First-principles data

compound, space group, system, theory, result, expt.
trigonal PtS3SnTe, #156, "uniaxially strained by +1.6% along [11-20], zero transverse strain", rev-vdW-DF2, average DOS within approximately ±0.2 eV of the Fermi level 0.383 states/eV per atom; E(ε) − E(0) 1.438 meV atom⁻¹; uniaxial stress (tension positive) 1.530 GPa, -
ZnSb2O6, C2/m, -, GGA-PBEsol, average volume per atom 12.3 Å³ per atom, ZnSb2O6 (P42/mnm): volume = 11.19 Å³/atom (diffraction)
gamma-MoC, P-6m2, +3.6% shear strain between [0001] and [11-20], PET-OMAD-S (machine-learned potential), E(ε) − E(0) 8.821 meV atom⁻¹; shear stress 7.659 GPa, -
C40 chromium disilicide, -, "biaxial ε_∥ = -0.75%, (0001) plane", PET-MAD-S 1.6 (machine-learned potential), E(ε) − E(0) 1.578 meV atom⁻¹; average in-plane stress (tensile positive) -2.926 GPa, -